Calculated properties

When BaMnSb2 (D023, I4/mmm) at ambient pressure is measured, a = 4.53, c = 24.34 Å. BaMnSb$_2$ (space group I4/mmm) (under 4 GPa) was studied in DFT (r2SCAN), where its a equals 4.372 Å, its lattice constant c equals 23.85 Å, its D$_{calc}$ equals 6.350 g/cm3, its mean nearest-neighbor separation equals 3.005 Å, its shortest Mn–neighbor distance in the first coordination shell equals 2.721 Å and its maximum first-shell Mn–neighbour separation r$_{max}$ equals 2.721 Å. Mn$_4$Sn$_2$P (space group I4/mcm) was studied in DFT-PBE, where its a equals 9.689 Å and its lattice constant c equals 4.562 Å. PdAuSn8 (space group C222) (+1% biaxial strain in the (001) plane) was studied in DFT-PBE, where its a equals 6.643 Å, its b equals 11.81 Å, its lattice constant c equals 6.552 Å, its D$_{calc}$ equals 8.095 g/cm3, its mean nearest-neighbor separation equals 2.844 Å and its shortest Sn–neighbor distance in the first coordination shell equals 2.831 Å. Ru$_2$NbVN$_4$ (space group Cm) (biaxial ε$_∥$ = +1.2%, (001) plane) was studied in DFT-PBE, where its a equals 5.825 Å, its b equals 5.615 Å, its lattice constant c equals 5.662 Å, its D$_{calc}$ equals 8.221 g/cm3, its mean nearest-neighbor separation equals 2.061 Å and its shortest Ru–neighbor distance in the first coordination shell equals 2.029 Å. Measurements on unstrained SiO2 (high tridymite, P63/mmc) find a density of 2.2 g/cm³ (high-temperature form). Measurements on unstrained SiO2 (α-tridymite, P63/mmc) find a = 5.01, c = 8.18 Å (hexagonal cell). Within DFT-PBE, beta-tridymite SiO$_2$ (biaxial ε$_∥$ = -2%, (11$\bar{2}$0) plane) is found to have an a of 5.254 Å, a lattice constant c of 8.487 Å, a D$_{calc}$ of 1.929 g/cm3, a mean nearest-neighbor separation of 1.612 Å, a shortest Si–neighbor distance in the first coordination shell of 1.607 Å and a maximum first-shell Si–neighbour separation r$_{max}$ of 1.619 Å. When unstrained Ti2InN (P63/mmc) is measured, a = 3.077, c = 14.021 Å (powder, X-ray diffraction). When unstrained Ti2InN (hexagonal, P63/mmc) is measured, the density is 6.54 g/cm³ (X-ray density). Ti$_2$InN MAX phase (under uniaxial strain of -1.5% in the [0001] direction) was studied in DFT (LDA), where its a equals 3.050 Å, its lattice constant c equals 13.53 Å, its D$_{calc}$ equals 6.843 g/cm3, its mean nearest-neighbor separation equals 2.271 Å, its shortest N–neighbor distance in the first coordination shell equals 2.057 Å and its maximum first-shell N–neighbour separation r$_{max}$ equals 2.057 Å. HfTi3C2N2 (space group Pmm2) (+3% uniaxial strain along [010]) was studied in DFT-PBEsol, where its a equals 3.059 Å, its b equals 4.447 Å, its lattice constant c equals 6.126 Å, its D$_{calc}$ equals 7.454 g/cm3, its mean nearest-neighbor separation equals 2.142 Å and its shortest C–neighbor distance in the first coordination shell equals 2.113 Å. Within DFT-PBEsol, PdNi$_3$Ge$_2$Si$_2$ (space group Pm) is found to have an a of 5.383 Å, a b of 3.387 Å, a lattice constant c of 5.780 Å, a D$_{calc}$ of 7.625 g/cm3, a mean nearest-neighbor separation of 2.335 Å and a β angle of the conventional unit cell of 90.09 °. Within DFT-PBEsol, SrIn$_2$Ag (space group P4/mmm) is found to have an a of 3.530 Å, a lattice constant c of 7.916 Å, a D$_{calc}$ of 7.157 g/cm3 and a mean nearest-neighbor separation of 3.081 Å. HfW$_3$Mo$_2$N$_6$ (space group C2/m) was studied in DFT-PBE, where its a equals 14.94 Å, its b equals 2.900 Å, its lattice constant c equals 5.788 Å, its D$_{calc}$ equals 13.32 g/cm3, its mean nearest-neighbor separation equals 2.186 Å and its β angle of the conventional unit cell equals 90.12 °. Ba$_2$Cd$_2$BiAsF$_2$ (space group P4mm) (biaxial ε$_∥$ = -0.5%, (001) plane) was studied in DFT-PBE, where its a equals 4.553 Å, its lattice constant c equals 9.918 Å, its D$_{calc}$ equals 6.634 g/cm3, its mean nearest-neighbor separation equals 2.783 Å, its shortest Bi–neighbor distance in the first coordination shell equals 3.001 Å and its maximum first-shell Bi–neighbour separation r$_{max}$ equals 3.001 Å. CoPtNi (space group Imm2) (-0.75% uniaxial strain along [100]) was studied in DFT-PBEsol, where its a equals 2.602 Å, its b equals 3.588 Å, its lattice constant c equals 7.753 Å, its D$_{calc}$ equals 14.35 g/cm3, its mean nearest-neighbor separation equals 2.532 Å and its shortest Ni–neighbor distance in the first coordination shell equals 2.529 Å. Within DFT-PBEsol, Li$_3$PS$_4$ (space group I$\bar{4}$2m) (under 5 GPa) (remark: doubtful) is found to have an a of 5.426 Å and a lattice constant c of 9.282 Å. Within DFT-PBEsol, PbHg$_2$ZnTe$_4$ (space group Pmm2) (biaxial ε$_∥$ = +1%, (001) plane) is found to have an a of 4.572 Å, a b of 9.820 Å, a lattice constant c of 6.278 Å, a D$_{calc}$ of 6.976 g/cm3, a mean nearest-neighbor separation of 2.760 Å and a shortest Hg–neighbor distance in the first coordination shell of 2.808 Å. Ag2Cu3 (space group R-3m) was studied in DFT-PBEsol, where its a equals 2.718 Å, its lattice constant c equals 32.06 Å, its D$_{calc}$ equals 9.870 g/cm3 and its mean nearest-neighbor separation equals 2.570 Å. Rb2Pd3Te4 (space group Fddd) was studied in DFT-PBE, where its a equals 6.909 Å, its b equals 11.99 Å, its lattice constant c equals 28.91 Å, its D$_{calc}$ equals 5.552 g/cm3, its mean nearest-neighbor separation equals 2.940 Å and its shortest Te–neighbor distance in the first coordination shell equals 2.645 Å.